First-principles data

## AgHfMg$_2$Rh$_2$ in P4/mmm, tetragonal
PBEsol results
atomic volume: 16.5 A^3/atom

## AsMgNTh in P4/nmm, tetragonal
r2SCAN results
atomic volume: 20.2 A^3/atom

## Cs$_3$Cu$_5$O$_4$ in C2/m, monoclinic
r²SCAN+U results
atomic volume: 24.9 A^3/atom
expt.: Cs3Cu5O4 (P21/c): volume = 23.04 Å³/atom (diffraction)

## Ge$_3$Te$_5$ in R-3m, rhombohedral
r²SCAN+rVV10 results
atomic volume: 27.0 A^3/atom

## B$_2$LaLuO$_6$ in P-1, triclinic
r2SCAN results
atomic volume: 11.5 A^3/atom

## InN in Pnma, orthorhombic
r2SCAN results
atomic volume: 16.0 A^3/atom
expt.: InN (P63mc): volume = 15.39 Å³/atom (diffraction)

## Sc8N7 in P-3m1
r2SCAN results
atomic volume: 12.3 A^3/atom

## Ag$_2$Te$_4$TiZn in I-42m, tetragonal
r2SCAN results
atomic volume: 30.8 A^3/atom

## CdCl2-type Br$_2$Cd
r²SCAN+rVV10 results
atomic volume: 28.8 A^3/atom

## Zn4H2SCl4 in P63mc
HSE06 results
atomic volume: 24.1 A^3/atom

## AlGaZn$_2$ in R-3m, rhombohedral
r²SCAN+rVV10 results
atomic volume: 15.4 A^3/atom

## BeCl$_{20}$Li$_{18}$ in P-42m, tetragonal
r2SCAN results
atomic volume: 20.6 A^3/atom

## AlLa$_2$O$_4$ in I4/mmm, tetragonal
r2SCAN results
atomic volume: 12.8 A^3/atom

## Pt$_4$Sb$_4$Zr$_3$ in I-42m, tetragonal
r2SCAN results
atomic volume: 23.2 A^3/atom

## Cl$_3$CsSn in R3m, rhombohedral
r²SCAN+rVV10 results
atomic volume: 34.0 A^3/atom
expt.: Cl3CsSn (Pm-3m): volume = 33.35 Å³/atom (diffraction)

## AlIn$_3$Li$_4$Si$_4$ in P-43m, cubic
r²SCAN+rVV10 results
atomic volume: 19.2 A^3/atom